Computed values

Within SevenNet-l3i5 (machine-learned potential), Ti₂SnPb₃O₉ in Pmm2 is found to have a lowest Γ-point phonon frequency excluding acoustic modes (imaginary reported as negative) of 42.02 cm⁻¹.
Within revPBE, VNbCrN₃ in P-62m (remark: doubtful: it includes the strain energy of another functional's geometry) is found to have a ΔH_f of -1.0 eV atom⁻¹.
In the lab, ZnTe (F-43m) shows a band gap of 2.26 eV (bulk). Within PBE0, ZnTe in P6222 is found to have a theoretical energy gap of 1.8 eV.
Ge₅SnSiC₅ in Pm (+1% strain along the [010] axis, no transverse cell relaxation) was studied in r²SCAN, where its density of states within about 0.4 eV of the Fermi energy equals 0.123 states/eV per atom.
In experiments on SiC (F-43m), the highest zone-centre phonon is 797.5 cm⁻¹ (3C (zinc blende), 292 K, FTIR reflectance). 3C-SiC was studied in MEAM (force field) (remark: without LO-TO splitting), where its highest Γ-point phonon frequency equals 1140 cm⁻¹.
Ta₂GeC in Immm was studied in GGA-PBEsol (remark: doubtful: it includes the strain energy of another functional's geometry), where its ΔH_f equals -0.2 eV atom⁻¹.
Within GGA-PBEsol, SnFeBa₂O₆ in P4/mmm (remark: doubtful) is found to have a density of states within about 0.2 eV of the Fermi energy of 0.100 states/eV per atom and a spin polarization P close to the Fermi level of 11.10 %.
Within PBE+D3(BJ), WSSe in P-6m2 (P = 1.5 GPa) is found to have a volumetric change of -2.576 %.
Within MACE-MPA-0+D3(BJ) (machine-learned potential), BiSbSe₃ in R3m is found to have a lowest Γ-point phonon frequency excluding acoustic modes (imaginary reported as negative) of 48.97 cm⁻¹.
Hf₂S₃O in P2₁ (-1.6% biaxial strain parallel to (100)) was studied in GGA-PBE, where its unit-cell parameter a equals 5.949 Å, its unit cell dimension b equals 5.887 Å, its lattice parameter c equals 6.495 Å, its mass density equals 6.882 g/cc, its average nearest-neighbor distance equals 2.293 Å and its minimum first-shell coordination distance d_min of O equals 2.099 Å.
AlIn₂P₂As in P3m1 was studied in GFN1-xTB (tight binding), where its V/N equals 25 Å3/atom.
Within HSEsol, a sheet of GeSSe (remark: doubtful: the step to a band edge, which was taken from another method's bands, may not hold here) is found to have a theoretical energy gap of 0.6 eV.
Within SevenNet-l3i5+D3(BJ) (machine-learned potential), wurtzite InN in P63mc (+0.5% biaxial strain in the (11-20) plane) is found to have a lowest Γ-point phonon frequency excluding acoustic modes (imaginary reported as negative) of 84.27 cm⁻¹.
Within PBE+rVV10L, NbVO₄ in I-4m2 (spins antiparallel between neighbouring (101) planes) (remark: doubtful: it includes the strain energy of another functional's geometry) is found to have a total energy referenced to the ferromagnetically initialised calculation of 71.81 meV per V atom.
Within SCAN, WZrB₄ in P-6m2 (remark: doubtful: it includes the strain energy of another functional's geometry) is found to have a ΔH_f of -0.5 eV atom⁻¹.
Zn2SnGeO6 in R3 (-3% biaxial strain in the (0001) plane) was studied in GGA-PBE, where its out-of-plane strain ε_⊥ for the (0001) orientation equals 2.641 %.